Calculated properties

We ran r²SCAN on AcNaPo2(11-20) (R-3m) (12.0 Å thick) and found that its electron affinity is 2.81 eV. We ran LDA on the (11-20) surface of SnGe3 (R-3) (5.2 Å film) (remark: doubtful: it includes the strain energy of another functional's geometry) and found that its surface energy is 0.74 J/m². When Cu3Pd(0001) (P63/mmc) (8.4 Å thick) is calculated with BEEF-vdW (remark: doubtful), the density of states within about 0.2 eV of the Fermi level is 0.336 states/eV per atom. We ran HSE on BiMg8 (I4/mmm) (remark: doubtful: it includes the strain energy of another functional's geometry) and found that its energy of formation is -0.05 eV per atom. When the (100) surface of MgPt2In (I4/mmm) (6.2 Å film) is calculated with PET-OMat-S (machine-learned potential), the surface energy is 1.03 J/m². We ran PET-MAD-S 1.6 (machine-learned potential) on the point defect Ga(Al) in Al4Zn3Ba (P4/mmm) (1/16 substitution) and found that its substitution energy is -0.11 eV. When the neutral point defect Rh(Pt) in Al3PtRhRu (Amm2) (calculated in a cell of 24 atoms) is calculated with r²SCAN, the mean outward shift of the defect site's first shell of neighbours is -0.015 Å and the largest shift of a host atom is 0.040 Å. We ran GGA-PBEsol on Na substituting for Sr in Sr2Pd4GeAs3 (C222) (1 in 6) and found that its substitution energy is 2.04 eV. When VHfTaC3 (I4mm) is calculated with PBEsol+DMFT, the largest lasting moment of a d shell in the paramagnet is 0.289 μB, the largest instantaneous moment of a d shell is 1.780 μB and the mass enhancement of the quasiparticles is 1.200. When the neutral point defect Mg(Ag) in Ag2Mg6Ba (P4/mmm) (calculated in a cell of 36 atoms) is calculated with r2SCAN+SOC, the density of states within about 0.4 eV of the Fermi level is 0.478 states/eV per atom. We ran PBEsol+SOC on the point defect As(Te) (6-fold site) in SnRb2Te5 (Fmmm) (1/20 substitution) and found that its net spin moment of the cell is 0.984 μB, its largest spin moment on one atom is 0.211 μB and its largest orbital moment on one atom, in size is 0.002 μB. When a neutral O vacancy (site 4 of 10) in K2Cr3O10 (P21/c) (60-atom cell) is calculated with HSE (remark: doubtful), the calculated widest gap near the Fermi level is 1.805 eV. When the neutral point defect Va(P) (site 2 of 3) in Ga7P3As3Sb (Cm) (42-atom simulation cell, with respect to the elemental phases) is calculated with GGA-PBEsol (remark: doubtful: it relaxed to a cell whose proportions differ from the given one's by over 8%), the defect formation energy is 3.13 eV. We ran r²SCAN on InCuNi2(100) (I-4m2) (7.5 Å thick) and found that its surface energy is 1.67 J/m². When the point defect Al(Mg) in In2MgGeN4 (I-42m) (1/5 substitution) is calculated with PET-OMat-S (machine-learned potential), the substitution energy is -0.51 eV. Measurements on undoped CdGeAs2 (I-42d) find a band gap of 0.53 eV. We ran HSE on C substituting for Ge in chalcopyrite CdGeAs2 (I-42d) (1 in 8) and found that its calculated widest gap near the Fermi level is 0.425 eV and its calculated gap between filled and empty levels is 0.425 eV. We ran r²SCAN on the (110) surface of MoFe2Pt3 (P4/mmm) (5.7 Å film) and found that its density of states within about 0.2 eV of the Fermi level is 0.805 states/eV per atom, its spin polarisation near the Fermi level is -40.44 % and its largest spin moment on one atom is 3.443 μB. In the lab, BaCa2MgSi2O8 (P-3) shows a volume of 12.38 Å³/atom (diffraction). We ran rigid-ion Morse (force field) on BaCa2MgSi2O8 (P-3) and found that its volume is 12.7 Å³ per atom. When Ga7P6As (Cm) is calculated with LMBJ, the calculated widest gap near the Fermi level is 2.254 eV and the calculated gap between filled and empty levels is 2.254 eV. When the point defect Cr(V) in VMoSe2Te2 (P3m1) (1/4 substitution) is calculated with rVV10, the density of states within about 0.4 eV of the Fermi level is 0.353 states/eV per atom, the spin polarisation near the Fermi level is -27.59 %, the net spin moment of the cell is 2.437 μB and the largest spin moment on one atom is 1.862 μB. We ran r²SCAN on Zn3CuSr(100) (Cmcm) (6.0 Å thick) and found that its mean distance to the nearest neighbour is 2.601 Å, its distance between the film's outermost nuclei is 5.621 Å and its shortest distance between two atoms is 2.402 Å. We ran HSE on the point defect S(Br) (site 2 of 2) in K2RbSbBr6 (R3) (1/18 substitution) and found that its lattice constant a is 8.149 Å, its lattice constant c is 21.13 Å, its mean distance from the doped site to its nearest neighbour is 2.327 Å and its change in volume per atom is -1.452 %. When SnPbCa2O6(010) (P21/c) (11.6 Å thick) is calculated with HSE, the mean distance to the nearest neighbour is 2.090 Å, the distance between the film's outermost nuclei is 10.79 Å and the shortest distance between two atoms is 1.947 Å. We ran HSE on the (11-20) surface of Ti3AsSe3 (P63/m) (9.8 Å film) and found that its density of states within about 0.2 eV of the Fermi level is 0.310 states/eV per atom. When RuY7O12 (P1) (near pair) is calculated with r2SCANh, the calculated widest gap near the Fermi level is 1.912 eV, the calculated gap between filled and empty levels is 1.912 eV, the net spin moment of the cell is 2 μB and the largest spin moment on one atom is 0.734 μB. When Al4GaAg2(11-20) (R-3m) (4.5 Å thick) is calculated with r²SCAN, the work function is 4.30 eV. When the point defect As(S) in Al2AgLiS4 (I-4) (1/16 substitution) is calculated with HSEsol, the calculated widest gap near the Fermi level is 1.786 eV, the calculated gap between filled and empty levels is 1.155 eV, the net spin moment of the cell is 1 μB and the largest spin moment on one atom is 0.354 μB. When the point defect Ga(Si) in CsSiP2O7F (P21) (1/4 substitution) is calculated with HLE16, the net spin moment of the cell is 1.002 μB and the largest spin moment on one atom is 0.128 μB. When the (101) surface of Sc4IrBi2 (I4/mcm) (12.3 Å film) is calculated with HSE, the work function is 3.61 eV. We ran r2SCAN+D3(BJ)-ATM on Ga5Zn3Sr2 (P-4m2) (remark: doubtful) and found that its density of states within about 0.4 eV of the Fermi level is 0.296 states/eV per atom. We ran LDA on SnMgLi2S4 (Pc) (remark: doubtful: it includes the strain energy of another functional's geometry) and found that its energy of formation is -1.14 eV per atom. We ran PET-OMat-S (machine-learned potential) on CuAu3Ag3 (Imm2) and found that its elastic Debye temperature is 162.8 K.